DFT results

formula, symmetry, system, theory, remark, volume per atom [Å^3/atom], experimental value
monoclinic Rb3TaNb2O9, "Cm, monoclinic", -, DFT-r2SCAN, -, 13.7, -
Tc, Im-3m, -, DFT-r2SCAN, -, 14.3, Tc (P63/mmc): volume = 14.30 Å³/atom (diffraction)
gallium antimonide (GaSb), -, -, r2SCAN+rVV10, -, 28.5, -
rhombohedral ScSbSe2Te, "R3m, rhombohedral", -, PET-OMat-S+D3(BJ) (machine-learned potential), -, 26.2, -
MgLa2TiO6, R-3, -, SevenNet-l3i5 (machine-learned potential), -, 12.4, MgLa2TiO6 (P21/c): volume = 12.10 Å³/atom (diffraction)
In3GaSe4, I422, at 0.5 GPa, PET-OMat-S (machine-learned potential), -, 27.2, -
cubic aluminum phosphide (AlP), "Pa-3, cubic", -, DFT-PBE, -, 19.1, -
hexagonal Ta2NbP3, "P-6, hexagonal", -, DFT-r2SCAN, -, 17.9, -
cubic Fe13Sn3, "Pm-3m, cubic", -, DFT-PBEsol, -, 12.5, -
rhombohedral Zn3InAlO6, "R3m, rhombohedral", +1% equibiaxial strain in (0001), DFT-PBE, -, 12.1, -
rhombohedral CuCrNI, "R3m, rhombohedral", pressure: 2 GPa, DFT (LDA), not the ground state, 16.2, -
orthorhombic Si3CGe2, "Imm2, orthorhombic", +1.5% equibiaxial strain in (001), SevenNet-l3i5 (machine-learned potential), doubtful: it relaxed to a cell whose proportions differ from the given one's by over 8%, 17.6, -
trigonal Y2Ag2MgSn, "P3m1, trigonal", -, revPBE, -, 24.7, -
hexagonal NaY3S3TeSe, "P-6, hexagonal", -, SevenNet-0 (machine-learned potential), -, 39.5, -
tetragonal MgCu2SiTe4, "I-4, tetragonal", -, DFT-PBE, -, 29.0, -
cubic germanium (Ge), "Ia-3, cubic", -, DFT-r2SCAN, -, 21.1, Ge (Fd-3m): volume = 22.63 Å³/atom (diffraction)
indium phosphide (InP), -, +0.5% equibiaxial strain in (001), PBE+D3, -, 26.3, unstrained InP (F-43m): volume = 25.03 Å³/atom (diffraction)
tetragonal La6CdInC2, "P4/mmm, tetragonal", +0.8% equibiaxial strain in (110), DFT-PBEsol, -, 27.8, -
fcc molybdenum, -, -, PET-OMat-S (machine-learned potential), -, 16.0, Mo (Im-3m): volume = 15.59 Å³/atom (diffraction)
SnWSe4, P2/m, -, rev-vdW-DF2, -, 24.0, -
NbN, I41md, -1.5% biaxial strain in the (001) plane, PET-OMAD-S (machine-learned potential), -, 10.4, unstrained NbN (Fm-3m): volume = 10.50 Å³/atom (diffraction)
monoclinic HfZr7N8, "C2/m, monoclinic", -1.5% equibiaxial strain in (001), DFT-PBEsol, -, 11.5, -
WO3, P-421m, -, SCAN, -, 13.9, WO3 (P21/c): volume = 13.22 Å³/atom (diffraction)
trigonal NbMoSSe3, "P3m1, trigonal", -, GFN1-xTB (tight binding), -, 18.2, -
orthorhombic nickel monoaluminide (NiAl), "Pnma, orthorhombic", -, DFT-PBE, -, 12.3, NiAl (Pm-3m): volume = 11.96 Å³/atom (diffraction)
orthorhombic MoW3S8, "Imm2, orthorhombic", +1.6% equibiaxial strain in (001), PBE+D3(BJ), -, 17.9, -
rock-salt hafnium carbide, "Fm-3m, cubic", -1% equibiaxial strain in (001), DFT-PBEsol, -, 12.0, -
CdHgZn2S4, P3m1, -, PET-OMAD-S (machine-learned potential), -, 22.0, -
R-phase bismuth ferrite, -, -, DFT-PBEsol, -, 12.1, "volume = 12.47 Å³/atom (295 K, diffraction)"
hexagonal Co6PtNi, "P-6m2, hexagonal", "ε_[0001] = -0.8%, uniaxial", DFT-PBEsol, -, 11.0, -
rhombohedral AlBNAs, "R3m, rhombohedral", -2.25% equibiaxial strain in (0001), DFT-r2SCAN, -, 11.9, -
tetragonal Ge2CO2, "I-4m2, tetragonal", -, r2SCAN+D3(BJ), -, 11.8, -